Simulation summary

rVV10 predicts that SbGaTe₃ (space group P2₁/m, No. 11) has a volume of 34.0 Å³ per atom.
HSEsol gives ordered PbZnSe₁.₅Te₀.₅ (space group Cm, No. 8) a calculated smallest direct gap of 1.552 eV and a hole mass (harmonic mean over directions) of 0.795 m_e.
r2SCAN+D3(BJ) gives SrMgAsI (space group R-3m) a calculated smallest direct gap of 2.691 eV.
HSE06 gives Cd₃In (space group Pm3̄m, No. 221) (remark: without LO-TO splitting) a highest zone-center phonon frequency of 115 cm⁻¹.
vdW-DF-cx predicts that BeZnS₂ (space group Cm, No. 8) (remark: doubtful: it includes the strain energy of another functional's geometry) has a formation energy of -1.04 eV per atom.
vdW-DF-cx gives β-ditantalum hydride a volume of 12.8 Å³ per atom.
HSE06 predicts that Lu₂Hf₂O₇ (lutetium hafnate) (space group C2/m, No. 12) (on the lattice of La2Hf2O7) has a mean distance to the nearest neighbour of 2.073 Å and a mean distance from the Lu site to its 6 nearest neighbours of 2.372 Å.
PET-OMat-S (machine-learned potential) predicts that Rb₂AsBr₅ (space group I4mm, No. 107) has a formation energy of -1.27 eV per atom.
r2SCAN gives Ta₂W₃ (space group R3̄m, No. 166) a density of states within about 0.2 eV of the Fermi level of 0.536 states/eV per atom.
SevenNet-l3i5 (machine-learned potential) gives AlAsO₄ (aluminum arsenate) (space group Cmmm, No. 65) a volume of 9.3 Å³ per atom. Measurements on AlAsO4 (P3121) find a volume of 13.66 Å³/atom (diffraction).
optB88-vdW gives Hf₂PtPd (space group P4/mmm, No. 123) (remark: doubtful: it includes the strain energy of another functional's geometry) a formation energy of -0.83 eV per atom.
HISS gives Ni₃SnN (space group Pm3̄m, No. 221) (+3% biaxial strain in the (111) plane, other dimensions held) a calculated band gap of 0.00 eV.
r2SCAN gives Mn3FeRu2Ni3Ga3 (space group Imm2) a density of 9.019 g/cm³, a mean distance to the nearest neighbour of 2.492 Å, a lattice constant a of 4.124 Å, a lattice constant b of 12.37 Å, a lattice constant c of 5.834 Å and a mean distance from Ru to its 8 nearest neighbours of 2.551 Å.
PET-OMat-S (machine-learned potential) predicts that A15 tungsten (+0.75% biaxial strain in the (001) plane) has a volume of 16.6 Å³ per atom. As measured, unstrained W (Pm-3n) has a volume of 16.42 Å³/atom (diffraction).
OFR2 predicts that MoBiAs (space group C2/m, No. 12) has a density of states within about 0.2 eV of the Fermi level of 0.659 states/eV per atom.
HSE06 predicts that YAgCu (space group I4mm, No. 107) has a calculated band gap of 0.00 eV.
PBEsol gives Cs₂Ni₃Se₄ (space group Fmmm, No. 69) a calculated smallest direct gap of 0.750 eV.
PBEsol gives ScPdCuGe₂ (space group I4̄m2, No. 119) a volume of 16.1 Å³ per atom.
MACE-MPA-0 (machine-learned potential) predicts that BaLaZn4 (space group P6/mmm) has a volume of 26.3 Å³ per atom.
MACE-MPA-0 (machine-learned potential) gives Mg2CdZn2O5 (space group R3m) (remark: without LO-TO splitting) a highest zone-center phonon frequency of 556 cm⁻¹.
r2SCAN predicts that GaAl2N2Sb (space group I-4m2) (on the lattice of GaAl2N2As) has a resistivity times mean free path, ρλ (along c) of 87.71 10⁻¹⁶ Ω m².
MACE-MPA-0 (machine-learned potential) predicts that Nb₂Ru₃Sn₂ (space group R3m, No. 160) has a volume of 17.6 Å³ per atom.
PET-OMat-S+D3(BJ) (machine-learned potential) predicts that ScPS₂Se₂ (space group C2, No. 5) has a lowest optical phonon at the zone centre (negative if imaginary) of 50.45 cm⁻¹.
optB88-vdW predicts that ordered Sr₀.₅Ca₀.₅GeSe₂ (space group P2/m, No. 10) (+1.2% biaxial strain in the (001) plane) has a calculated smallest direct gap of 1.312 eV.
optB88-vdW gives Sn3GeSi2 (space group Imm2) a volume of 28.7 Å³ per atom.
r2SCAN gives Ta₂NbSi (space group Ama2, No. 40) (remark: doubtful: the cell and its end members may not have kept one structure) an energy of mixing from Nb3Si and Ta3Si in the Pm-3n structure of 1.303 meV/atom.
PBEsol predicts that CaMgSe₂ (space group R3̄m, No. 166) has a hole mass (harmonic mean over directions) of 0.383 m_e, a shear modulus (Hill average) of 35.99 GPa, a Young's modulus (Hill average) of 89.51 GPa, an elastic constant C11 of 103.8 GPa and an elastic constant C12 of 34.18 GPa.
PBEsol predicts that ScRuRh₂B (space group P4/mmm, No. 123) (remark: without LO-TO splitting) has a highest zone-center phonon frequency of 638 cm⁻¹.
HSE06 predicts that cristobalite-type AlPO4 (space group I-4) has a volume of 16.0 Å³ per atom. Experimentally, AlPO4 (P3121) has a volume of 12.86 Å³/atom (diffraction).
GW (G₀W₀@r2SCAN) predicts that ordered ZnSe₀.₂Te₀.₈ (space group Imm2, No. 44) has a calculated band gap of 2.29 eV.
HSE06 gives Ni₅AuSn₆ (space group R3̄, No. 148) (at 4 GPa) a density of states within about 0.4 eV of the Fermi level of 0.350 states/eV per atom.
HISS predicts that LiCu₆Ge (space group P6̄m2, No. 187) has a density of states within about 0.2 eV of the Fermi level of 0.193 states/eV per atom.